Task: estimate the DFT-PBEsol result for CaInO2Br (space group C2/m).
Answer: average electron effective mass 0.33 m_e

Q: What does hybrid DFT (HSE06) give for Hg2SeTe (space group R3m) (+1.5% biaxial strain parallel to (11-20))?
A: The calculated energy gap is 0.00 eV.

Q: What does DFT-PBEsol give for YTi2N3 (space group P-3m1) (remark: without LO-TO splitting)?
A: The top zone-centre optical mode is 582 1/cm.

Q: What does AM05 give for Zn2TaN3 (space group Cmc21)?
A: The enthalpy of formation is -0.67 eV/atom.

Experiment gives unstrained PtAl2 (Fm-3m) a volume of 17.20 Å³/atom (diffraction).
Task: estimate the hybrid DFT (HSE06) result for fluorite-type PtAl2 (space group Fm-3m) (uniaxially strained by -2.4% along [111]).
Answer: average volume per atom 17.0 Å^3/atom

Task: estimate the DFT (r2SCAN) result for Sc2InGaN4 (space group P2/m) (+1.6% biaxial strain in the (001) plane).
Answer: a 5.503 Å, b lattice parameter 3.253 Å, lattice parameter c 5.515 Å, volumetric mass density 5.925 g/cm3, average nearest-neighbor distance ⟨dNN⟩ 2.244 Å and min. Sc–1NN distance 2.227 Å

Task: estimate the DFT-PBEsol result for Pb4SSe2Te (space group R3m) (at 3 GPa) (remark: without LO-TO splitting).
Answer: top zone-centre optical mode 209 1/cm

Q: What does SOGGA give for Ba2CN2BrI (space group Cm) (at 3 GPa)?
A: The average volume per atom is 24.9 Å^3/atom.

Q: What does DFT (r2SCAN) give for Ti3Al3Si2C4 (space group P-3m1)?
A: The average DOS within approximately ±0.4 eV of the Fermi level is 0.241 states/eV per atom.

Task: estimate the DFT-PBEsol result for LiHfPtAl (space group F-43m).
Answer: average electron effective mass 1.70 m_e

Q: What does DFT (r2SCAN) give for WMo2 (space group Fd-3m) (same cell size and shape as WCr2)?
A: The average nearest-neighbor distance ⟨dNN⟩ is 2.529 Å and the ⟨d⟩ from the Mo site to its 6 NNs is 2.391 Å.

In the lab, PbTe (Fm-3m) shows a highest zone-centre phonon of 31.7 cm⁻¹ (a transverse optical mode, at 300 K).
Task: estimate the SevenNet-l3i5 (machine-learned potential) result for PbTe (space group P63/mmc) (remark: without LO-TO splitting).
Answer: top zone-centre optical mode 97 1/cm

Q: What does DFT (r2SCAN) give for NaCu3TiS4 (space group P-43m)?
A: The average volume per atom is 19.7 Å^3/atom.

Q: What does DFT (r2SCAN) give for CsRbLi4Br6 (space group C2/m) (same cell size and shape as CsRbLi4Cl6)?
A: The one-third of the trace of the high-frequency dielectric tensor is 3.102 and the orientationally averaged refractive index in the long-wavelength limit is 1.761.

Q: What does r2SCAN+rVV10 give for Cu2ZnGeTe3S (space group Cm) (+2.4% uniaxial strain along [010])?
A: The energy relative to the unstrained structure is 3.374 meV atom⁻¹ and the applied uniaxial stress (σ > 0 for tension) is 1.826 GPa.

Q: What does DSH give for tetragonal PbTiO3 (space group P4mm) (-3.6% uniaxial strain along [100], other dimensions held)?
A: The calculated minimum direct energy gap is 3.883 eV.

Q: What does PET-OMat-S (machine-learned potential) give for Pt2AgZn (space group P4/mmm)?
A: The elastic tensor component C44 is 63.76 GPa, the Poisson's ratio (Voigt–Reuss–Hill average) is 0.365, the longitudinal sound speed in the polycrystalline material is 3.852 km s⁻¹, the transverse sound velocity vt of the polycrystalline aggregate is 1.774 km s⁻¹ and the elastic Debye temperature θD is 238.2 K.

Measurements on HfO2 (P21/c) at ambient pressure find a volume of 11.53 Å³/atom (diffraction).
Q: What does AM05 give for m-HfO2 (at 4 GPa)?
A: The average volume per atom is 11.1 Å^3/atom.

Task: estimate the HSE06+BSE result for Mg2ZnS3 (space group Cc).
Answer: BSE refractive index at 589 nm 2.323

Task: estimate the DD-r2SCANH result for SiGe (space group P21) (uniaxially strained by -3% along [100]).
Answer: calculated minimum direct energy gap 1.262 eV

Task: estimate the SevenNet-0 (machine-learned potential) result for Hf2TiRu3Fe3Sn3 (space group Imm2) (remark: without LO-TO splitting).
Answer: top zone-centre optical mode 218 1/cm

Task: estimate the r2SCAN+D3(BJ) result for Rb2CaMgF6 (space group Fm-3m).
Answer: lowest optical phonon frequency at Γ (imaginary shown as negative) 86.67 1/cm, one-third of the trace of the high-frequency dielectric tensor 2.130, orientationally averaged refractive index in the long-wavelength limit 1.460 and optical anisotropy Δn (ne − no) 0.000

Task: estimate the TM result for AuAlS2 (space group I-42d).
Answer: enthalpy of formation -0.54 eV/atom

Task: estimate the DFT (r2SCAN) result for Rb2TeBr4I2 (space group I4/m).
Answer: enthalpy of formation -1.22 eV/atom

Q: What does r2SCAN+SOC give for V2NbCN2 (space group Imm2)?
A: The average DOS within approximately ±0.4 eV of the Fermi level is 0.278 states/eV per atom.

Q: What does PET-OMAD-S (machine-learned potential) give for CdGaSbSe (space group R3m) (-3% biaxial strain in the (0001) plane)?
A: The energy relative to the unstrained structure is 15.72 meV atom⁻¹ and the average in-plane stress (σxx + σyy)/2 (tensile > 0) is -3.071 GPa.

Q: What does PET-MAD-S 1.6 (machine-learned potential) give for scheelite-type BaWO4 (space group I41/a) (-3% biaxial strain parallel to (001))?
A: The average volume per atom is 16.4 Å^3/atom.

Task: estimate the DFT-PBEsol result for CaSr2Sb2 (space group P-3m1).
Answer: average volume per atom 35.4 Å^3/atom

Task: estimate the MACE-MPA-0+D3(BJ) (machine-learned potential) result for Li2Tl2STe2Se (space group C2).
Answer: average volume per atom 28.3 Å^3/atom

Task: estimate the MACE-MPA-0 (machine-learned potential) result for Hf2ZrGa3 (space group Cmmm) (+2.25% biaxial strain parallel to (001)).
Answer: lowest optical phonon frequency at Γ (imaginary shown as negative) 70.90 1/cm

Q: What does DFT (r2SCAN) give for Pt7Al (space group Fm-3m) (same cell size and shape as Ir7Al)?
A: The intrinsic resistivity at 300 K is 11.7 μΩ cm.

Q: What does N12 give for RuPtGaAl (space group F-43m)?
A: The average volume per atom is 13.7 Å^3/atom.